r2SCAN meta-GGA run on La3PAs2 (Immm) finished: volume = 29.1 Å^3/atom
SevenNet-l3i5 (machine-learned potential) run on cubic VCo (Pm3̄m) finished: volume = 12.0 Å^3/atom
DFT (PBEsol) run on tetragonal W₄Ti (I4/m) finished: volume = 15.6 Å^3/atom
DFT (PBEsol) run on AsTe2 (C2/m) finished: volume = 29.2 Å^3/atom
BEEF-vdW run on monoclinic Al₂Si₂SO₅ (Cm) finished: volume = 12.1 Å^3/atom
PET-OMat-S (machine-learned potential) run on hexagonal SnV (P6/mmm) finished: volume = 19.9 Å^3/atom
DFT (PBEsol) run on gadolinium aluminate perovskite finished: volume = 10.3 Å^3/atom [experiment: volume 10.38 Å³/atom (295 K, diffraction)]
r2SCAN meta-GGA run on monoclinic Cu₃Ba₄ (C2/m) finished: volume = 38.1 Å^3/atom
PET-OMAD-S (machine-learned potential) run on tetragonal ordered Mg₀.₂₅Cd₀.₅Zn₀.₂₅Te (P4̄2m) finished: volume = 32.4 Å^3/atom
PET-MAD-S 1.6 (machine-learned potential) run on rhombohedral Al₂Cu₂Ag₃ (R3m) finished: volume = 15.2 Å^3/atom
DFT (PBEsol) run on hexagonal ordered ZrSb₀.₅P₀.₅ (P6₃/mmc) finished: volume = 20.6 Å^3/atom
PET-OMAD-S (machine-learned potential) run on monoclinic ordered Zn₁.₅Cd₀.₅TaN₃ (C2) finished: volume = 11.9 Å^3/atom
GFN1-xTB (tight binding) run on monoclinic Ru₈Si (C2/m) finished: volume = 14.2 Å^3/atom
PET-OMat-S (machine-learned potential) run on Sc4TiAs5 (I4/m) finished: volume = 19.9 Å^3/atom
MACE-MPA-0 (machine-learned potential) run on monoclinic Sn₄Au₄Cu₃Ag (C2/m) finished: volume = 19.5 Å^3/atom
SOGGA11 run on hexagonal barium gallate (P6₃22) finished: volume = 17.2 Å^3/atom
DFT (PBEsol) run on rhombohedral CoAuIn₂Sb₂ (R3̄m) finished: volume = 21.9 Å^3/atom
MACE-MPA-0 (machine-learned potential) run on rhombohedral GaNiPdBa (R3m) finished: volume = 23.1 Å^3/atom
r2SCAN meta-GGA run on cubic InAuMg (F4̄3m) finished: volume = 22.4 Å^3/atom
DFT (PBEsol) run on orthorhombic CoTiSr₂Ba₂O₈ (Amm2) finished: volume = 13.6 Å^3/atom
PET-MAD-S 1.6 (machine-learned potential) run on orthorhombic Pd₆Sc₃InLuY (Imm2) finished: volume = 18.8 Å^3/atom
r2SCAN meta-GGA run on hexagonal In₃Ti₄ (P6₃/m) finished: volume = 19.0 Å^3/atom
HSE06 hybrid DFT run on monoclinic ordered Sn₂Mg₀.₅Zn₀.₅O₃ (Pm) finished: volume = 19.6 Å^3/atom
PET-OMat-S+D3(BJ) (machine-learned potential) run on orthorhombic SrBaSi (Pnma) finished: volume = 34.7 Å^3/atom
vdW-DF2 run on orthorhombic PbZnPt₃Sb (Amm2) finished: volume = 23.0 Å^3/atom
MS-PBEl run on tetragonal SnRaLi₂Se₄ (I4̄2m) finished: volume = 28.9 Å^3/atom
PET-MAD-S 1.6 (machine-learned potential) run on tetragonal SnRh₂Ti (I4/mmm) finished: volume = 15.6 Å^3/atom
PET-OMat-S (machine-learned potential) run on orthorhombic AuURbTe₃ (Cmcm) finished: volume = 35.2 Å^3/atom
MACE-MPA-0 (machine-learned potential) run on monoclinic WTa₃B₄ (Cm) finished: volume = 11.1 Å^3/atom
DFT (PBEsol) run on monoclinic In₆N₂AsPSb₂ (Cm) finished: volume = 24.9 Å^3/atom
DFT (PBEsol) run on monoclinic ZrSrAs₂O₈ (C2/m) finished: volume = 15.0 Å^3/atom
HSE06+D3 run on monoclinic As₃SbSe₂Te₄ (Cm) (remark: doubtful: the cell's symmetry or starting geometry may have kept it from a lower structure) finished: volume = 27.0 Å^3/atom